Simulation summary

Compound & Symmetry & Case & Functional & Result & experiment \\
\hline
Pb$_{4}$SSe$_{2}$Te & #74 & ordering with Imma symmetry, 62% of pairs unlike & GFN1-xTB (tight binding) & polycrystalline transverse sound velocity 2.326 km/s; Debye temperature (elastic) 259.1 K & - \\
AgCd$_{2}$AlSe$_{4}$ & #121 & - & r²SCAN & G$_{VRH}$ 16.71 GPa; Young's modulus E in the Hill approximation 45.53 GPa; elastic tensor component C$_{11}$ 70.47 GPa; elastic tensor component C$_{12}$ 48.42 GPa; elastic tensor component C$_{13}$ 48.71 GPa & - \\
C$_{4}$H$_{10}$O & #1 & P = 6 GPa & rVV10 & volume 6 Å³ per atom & C4H10O (P1) at ambient pressure: volume = 7.99 Å³/atom (110 K, diffraction) \\
K$_{2}$LiScBr$_{6}$ & #87 & - & M06 & E$_{onset}$ (α = 10 μm⁻¹) 5.262 eV; spectral reflectance at 589 nm 8.200 %; optical constant n at 589 nm 1.802; extinction coefficient k at 589 nm 0.000; optical constant n at 193 nm 2.027; extinction coefficient k at 193 nm 0.400 & - \\